Calculated properties

## Pd3Cu2Ge (Cmmm), under uniaxial strain of -1% in the [010] direction
PET-MAD-S 1.6 (machine-learned potential) results
cell volume per atom: 14 Å3/atom

## AlB3P2Sb2 (Cmm2)
LDA results
cell volume per atom: 16 Å3/atom

## aluminium selenide (Al2Se3) (Cc), biaxial ε∥ = +1%, (001) plane
r²SCAN+rVV10 results
cell volume per atom: 25 Å3/atom
experimental value: unstrained Al2Se3 (Cc): volume = 24.63 Å³/atom (diffraction)

## SrLa3Zn2 (P4/mmm)
r2SCAN results
cell volume per atom: 33 Å3/atom

## BaSrCu4 (P6/mmm)
PET-OMat-S (machine-learned potential) results
cell volume per atom: 23 Å3/atom

## Sr2Y3ScO8 (Pmn21)
r2SCAN results
cell volume per atom: 14 Å3/atom

## Au6LiAg (Cmmm), +0.75% uniaxial strain along [010]
MACE-MPA-0 (machine-learned potential) results
cell volume per atom: 18 Å3/atom

## MgIrNi2C (P4/mmm)
PBEsol results
cell volume per atom: 12 Å3/atom

## B7N4P3 (I-4m2), pressurized to 4.5 GPa
GFN1-xTB (tight binding) results
cell volume per atom: 8 Å3/atom

## TiIn6 (Fm-3m)
WC results
cell volume per atom: 23 Å3/atom

## SbBPAs (Pmm2)
rev-vdW-DF2 results
cell volume per atom: 22 Å3/atom

## AuAlSe2 (C2/m)
r2SCAN results
cell volume per atom: 23 Å3/atom

## zinc-blende gallium antimonide (F-43m), biaxial ε∥ = +1.6%, (111) plane
r2SCAN results
cell volume per atom: 30 Å3/atom

## TaPd (P4/nmm)
EAM (force field) results
remark: doubtful: it relaxed to a cell whose proportions differ from the given one's by over 8%
cell volume per atom: 17 Å3/atom

## Y2AsN (P4/mmm), pressurized to 2.5 GPa
PBEsol results
cell volume per atom: 19 Å3/atom

## SiC (Pnnm), at 9 GPa
LDA results
cell volume per atom: 10 Å3/atom
experimental value: SiC (R3m) at ambient pressure: volume = 10.33 Å³/atom (diffraction)